DFT results

formula & symmetry & case & experiment & functional & remark & result \\
\hline
tetragonal Zr₂Ge & I4/mcm & - & - & HSE06 & - & formation enthalpy -0.84 eV per atom \\
orpiment (arsenic trisulfide) & - & - & volume = 23.38 Å³/atom (diffraction) & r²SCAN+D3(BJ)-ATM & - & volume per atom 23.9 Å³ per atom \\
Co2Si & Fm-3m & +2% biaxial strain in the (001) plane & unstrained Co2Si (Pnma): volume = 10.89 Å³/atom (diffraction) & OFR2 & - & volume per atom 12.0 Å³ per atom \\
GeSi2 & P-3m1 & +1% biaxial strain in the (0001) plane & - & r2SCAN & - & out-of-plane strain normal to (0001) -0.350 % \\
tetragonal Y₃RuNi₂ & P4/mmm & fixed Y₃RuAu₂ cell & - & r2SCAN & - & theoretical band gap 0.00 eV \\
L10 AgPd & - & SL with (m, n) = (1, 1) & - & PBEsol & - & volume per atom 15.5 Å³ per atom \\
tetragonal YPdGa₆ & P4/mmm & - & - & r2SCAN & - & second-order elastic constant C44 19.54 GPa; Poisson's ratio (Voigt–Reuss–Hill average) 0.431; longitudinal wave velocity of the polycrystalline aggregate 3.907 km s⁻¹; polycrystalline shear wave velocity 1.364 km s⁻¹; θ_D from elastic constants 175.2 K \\
tetragonal In₂PtAg & P4/mmm & - & - & PBEsol & without LO-TO splitting & highest Γ-point phonon frequency 160 cm^-1 \\
cubic Pd₃PtSi₈ & Pm3̄m & - & - & HSE06 & - & DOS within ~0.4 eV of E_F 0.246 states/eV per atom \\
rhombohedral CdIn₂SiO₆ & R3̄ & - & - & PBEsol & - & second-order elastic constant C13 73.20 GPa; second-order elastic constant C33 248.8 GPa; second-order elastic constant C44 54.76 GPa; Poisson's ratio (Voigt–Reuss–Hill average) 0.303; longitudinal wave velocity of the polycrystalline aggregate 6.118 km s⁻¹; polycrystalline shear wave velocity 3.250 km s⁻¹ \\
monoclinic SrCaN₄ & C2 & +2% [010] uniaxial strain & - & HSE06 & - & volume per atom 14.3 Å³ per atom \\
cubic NaSrHgBi & F4̄3m & - & - & HSEsol & - & theoretical band gap 0.55 eV \\
rhombohedral In₄S₃SeTe₂ & R3m & - & - & r²SCAN+D3(BJ) & - & calculated density 5.762 g/cm^3; ⟨d_NN⟩ 2.707 Å; a-axis lattice constant 3.952 Å; length of lattice vector c 56.86 Å; first-shell ⟨d⟩ at the In site 2.765 Å \\
A15 Mo₃Ge & - & - & - & mBEEF & - & DOS within ~0.4 eV of E_F 0.469 states/eV per atom \\
Sr2AuSb & P4/mmm & - & - & PET-OMAD-S (machine-learned potential) & - & formation enthalpy -0.84 eV per atom \\
trigonal As₅P₃ & P3m1 & +3% [112̄0] uniaxial strain & - & HISS+SOC & - & theoretical band gap 0.00 eV \\